Simulation summary

Calculations on SnMn2Ge (I4mm, #107) (+2% biaxial strain in the (001) plane) with HISS yield a calculated band-gap energy of 0.00 eV.
With vdW-DF, we obtain for PbPt7 (Fm-3m, #225) (+2% biaxial strain in the (110) plane) a calculated band-gap energy of 0.00 eV.
Calculations on GeGa4STe6 (P-3m1) with rev-vdW-DF2 yield a formation energy per atom of -0.18 eV per atom.
Calculations on K2CsF3 (P-3m1, #164) with r2SCAN yield a formation energy per atom of -2.90 eV per atom.
Calculations on BaSrLaNbO6 (Cm) with LDA yield a calculated smallest valence-to-conduction band gap at the same k-point of 3.370 eV.
With rev-vdW-DF2, we obtain for alpha-krypton(II) fluoride (at 0.5 GPa) a CBM effective mass of 1.03 m0.
With r2SCAN, we obtain for Ga2MnMo3C2 (P3m1, #156) an atomic volume of 12.8 Å^3/atom.
Calculations on Ba2LaNbO6 (C2/m) (-3% uniaxial strain along [010]) with B1WC yield a calculated band-gap energy of 4.53 eV.
With SevenNet-l3i5 (machine-learned potential), we obtain for PtRbF6 (R-3m, #166) an atomic volume of 17.0 Å^3/atom.
Calculations on AlTaTi2 (P4/mmm, #123) with EAM (force field) (remark: doubtful: it relaxed to a cell whose proportions differ from the given one's by over 8%) yield a VRH shear modulus G of 30.99 GPa, an isotropic Young's modulus in the Voigt–Reuss–Hill (VRH) scheme of 83.99 GPa, a C11 of 109.3 GPa, a C12 of 84.16 GPa, a C13 of 93.08 GPa and a C33 of 116.6 GPa.
With r2SCAN+rVV10, we obtain for Co5Si6 (Immm) an atomic volume of 10.9 Å^3/atom.
With HSE06, we obtain for W2MnMgO8 (P2, #3) (spins up-up-down) a max. atomic spin moment ms of 4.512 μB and an energy relative to the solution from a ferromagnetic initial guess of -4.221 meV per Mn atom.
With PET-OMat-S (machine-learned potential), we obtain for Cr4SrBaO8 (P-31m, #162) a lowest q = 0 optical phonon frequency ν_opt (minus sign if imaginary) of -133.6 cm^-1.
With r2SCAN+rVV10, we obtain for PdPtFe4 (F-43m, #216) (-1% uniaxial strain along [001]) a near-Fermi-level density of states (DOS, window half-width ≈ 0.2 eV) of 0.481 states/eV per atom, a degree of spin polarisation around EF of -53.17 %, a max. atomic spin moment ms of 2.842 μB, a strain energy of 0.694 meV/atom and a tension-positive uniaxial stress of -1.697 GPa.
Calculations on chalcopyrite magnesium silicon arsenide (+2.25% shear strain between [100] and [001]) with QSGW yield a calculated band-gap energy of 1.95 eV. In experiments on unstrained MgSiAs2 (I-42d), the band gap is 1.83 eV.
Calculations on PbHgDy (F-43m, #216) with MACE-MPA-0 (machine-learned potential) yield a K0 of 43 GPa.